Compound	Symmetry	System	Method	Remark	Result	experimental value
TaMo4	#166	-	HISS	-	theoretical VBM–CBM gap 0.0 eV	-
Sc2ZnAl	P4/mmm	+3% biaxial strain in the (110) plane, other dimensions held	r2SCAN	without LO-TO splitting	highest Γ-point phonon frequency 259 cm-1	-
rhombohedral LaAlO3	R-3c	+0.75% shear strain between [1-100] and [11-20]	PBEsol	doubtful: the cell may not be fully relaxed	lowest zone-centre optic mode frequency (negative when imaginary) 22.27 cm-1	-
LiO	P-62m	at 3 GPa	HSE06	-	theoretical minimum direct energy gap 5.074 eV	LiO (P63/mmc) at ambient pressure: optical gap 3.0 eV (powder, 295 K, UV/Vis diffuse reflectance)
Ba2TeI2	#166	-	rVV10	-	heat of formation -2.0 eV per atom	-
KHBr2	#166	-	HSE06	-	lowest zone-centre optic mode frequency (negative when imaginary) 51.40 cm-1	-
Ti2VMoN4	#187	-	PET-OMAD-S (machine-learned potential)	-	lowest zone-centre optic mode frequency (negative when imaginary) 145.4 cm-1	-
Ni4AgIn	#65	-	r2SCAN	without LO-TO splitting	highest Γ-point phonon frequency 240 cm-1	-
Be2Zn3Se4Te	R3m	-2% biaxial strain in the (11-20) plane	r2SCAN+D4	-	volume per atom 21 Å^3/atom	-
Au3GaBi2	#139	-	HSE12s	-	volume per atom 24 Å^3/atom	-
BaPtAlSn2	#44	using the BaPtInSn2 cell parameters	MACE-MPA-0 (machine-learned potential)	-	lowest zone-centre optic mode frequency (negative when imaginary) 48.34 cm-1	-
ZnMoN2	#194	biaxially strained by +1.5% in the (10-10) plane	PET-MAD-S 1.6+D3(BJ) (machine-learned potential)	-	volume per atom 10 Å^3/atom	-
TeSe2	#5	-	HSE06+D3(BJ)	-	theoretical VBM–CBM gap 1.0 eV	-
Mg2HgSSe2	#156	-	WC	-	theoretical minimum direct energy gap 0.566 eV	-
V3Mn6AlGa2	#71	-	r2SCAN+rVV10	doubtful: it includes the strain energy of another functional's geometry	mixing enthalpy with respect to Fm-3m VMn2Ga and Fm-3m VMn2Al 0.497 meV atom⁻¹	-
Fe2AuC	#12	-	r2SCAN	-	volume per atom 11 Å^3/atom	-